Calculated properties

formula	symmetry	system	expt.	method	remark	result
CaLa2SnO6	R-3, #148	-	-	LDA	-	V/N 14 Å³/atom
TaCo3	Pmmn, #59	-	-	r²SCAN+rVV10	-	net magnetization 0.8 Bohr magnetons per atom
CaV2O6	P-31m, #162	at the lattice parameters of SrV2O6	-	TM	-	computed direct gap Eg,dir 1.938 eV
Ir2PtMn	Pmmm, #47	at the lattice parameters of Co2PtMn	-	HSE06	-	computed bandgap energy 0.0 eV
CrFe3N4	Pc	-	-	MACE-MPA-0 (machine-learned potential)	-	bulk modulus 96 GPa
HfZr	P-6m2	+2% biaxial strain in the (0001) plane	-	r2SCAN	-	D(E) averaged from about 0.2 eV below to about 0.2 eV above EF 0.759 states/eV per atom; mean carrier speed at the Fermi energy 3.896 10⁵ m/s; strain energy 10.91 meV per atom; average of the two in-plane principal stresses (tension taken as positive) 3.828 GPa
In2Al4N5P	P3m1	-	-	PBEsol	-	D(E) averaged from about 0.4 eV below to about 0.4 eV above EF 0.054 states/eV per atom
Co2AlSn	I4/mmm	-	-	SCAN+rVV10	doubtful: it includes the strain energy of another functional's geometry	ΔEf -0.2 eV per atom
ScTiNb2Si2	Ima2, #46	-	-	r2SCAN	-	calculated density 5.315 g/cm³; mean nearest-neighbour distance 2.690 Å; length of lattice vector a 7.217 Å; lattice parameter b 7.998 Å; unit cell dimension c 14.50 Å; mean bond length between the Ti site and its 15 nearest neighbours 3.149 Å
CaGa4O7	C2/c, #15	uniaxially strained by +0.5% along [010]	-	r2SCAN	-	me* 0.37 m_e
wurtzite-stannite Cu2ZnGeS4	-	+1.6% [010] uniaxial strain, lateral dimensions fixed	-	r2SCAN	-	me* 0.18 m_e
Ni5GaP	P4/mmm, #123	-	-	PBEsol	-	lowest q = 0 optical phonon frequency ν_opt (minus sign if imaginary) 146.2 cm^-1
CuF2	P42/mnm	-	CuF2 (P21/c): volume 11.45 Å³/atom (diffraction)	PBEsol	not the ground state	V/N 11 Å³/atom
Mo2TiN	P63/mmc, #194	-	-	AM05	-	D(E) averaged from about 0.2 eV below to about 0.2 eV above EF 0.679 states/eV per atom
In3GaTe3Se	Cm	-0.75% uniaxial strain along [010]	-	r2SCAN	-	maximum first-shell Se–neighbour separation r_max 2.993 Å; strain averaged over the two transverse directions 0.260 %
Be2Sn2P3As	C2, #5	-	-	vdW-DF2	-	ΔEf -0.2 eV per atom
Pd5Ni2Sb	I4/mmm, #139	-	-	PBEsol	-	lowest q = 0 optical phonon frequency ν_opt (minus sign if imaginary) 101.9 cm^-1
Y2PdMn3Sn4	P-4m2, #115	at the lattice parameters of Y2PdMn3Ga4	-	PBEsol	-	net magnetization 0.7 Bohr magnetons per atom
C6H6	Pbca, #61	biaxial ε∥ = +2.25%, (010) plane	-	rVV10	doubtful	me* 1.74 m_e
TiNi	R-3m	-	TiNi (austenite, Pm-3m): band gap 0 eV (metallic, no gap)	r²SCAN+rVV10	-	computed bandgap energy 0.0 eV
CoNi2Si4	R-3m, #166	-	-	LDA	-	D(E) averaged from about 0.2 eV below to about 0.2 eV above EF 0.380 states/eV per atom
Ge5S2SeTe2	R-3m	-	-	BLYP	-	computed bandgap energy 0.3 eV
SrAl6Zn4	P-6m2	-	-	PBEsol	without LO-TO splitting	top zone-centre optical mode 310 cm^-1
CTe2	P42/mnm, #136	-	-	rev-vdW-DF2	-	orientationally averaged effective hole mass (harmonic average) 0.477 m_e
Ti6NiBi2	P-62m, #189	-	-	HSE06	-	ΔEf -0.2 eV per atom
Au2HgSiSSe3	Cm, #8	-	-	r2SCAN	doubtful: it relaxed to a cell whose proportions differ from the given one's by over 8%	V/N 25 Å³/atom
V6Ni3Pt	Amm2, #38	under 8 GPa pressure	-	r2SCAN	-	V/N 12 Å³/atom
Au2Ge3	P63/mmc, #194	-	-	PET-OMAD-S (machine-learned potential)	-	polycrystalline shear modulus in the Voigt-Reuss-Hill approximation 10.21 GPa; Young's modulus (Voigt–Reuss–Hill average) 29.59 GPa; stiffness matrix element C11 114.9 GPa; stiffness matrix element C12 90.47 GPa; stiffness matrix element C13 79.65 GPa; stiffness matrix element C33 136.3 GPa
KBrCl6	C2/m, #12	[100], [010] shear strain component = +3%	-	r2SCAN	-	strain energy 0.202 meV per atom; shear stress 0.063 GPa
Co21Ga2B6	Fm-3m, #225	under 2 GPa pressure	-	r2SCAN	-	D(E) averaged from about 0.4 eV below to about 0.4 eV above EF 0.929 states/eV per atom; DOS spin polarization near EF -60.00 %; max. atomic spin moment ms 2.033 Bohr magnetons
HfPdFeGa	F-43m, #216	-	-	PBEsol	not the ground state	bulk modulus 176 GPa
NaCaPbNbO6	F-43m, #216	at the lattice parameters of NaSrPbNbO6	-	HSE06	-	mean nearest-neighbour distance 2.160 Å; mean bond length between the Ca site and its 12 nearest neighbours 2.883 Å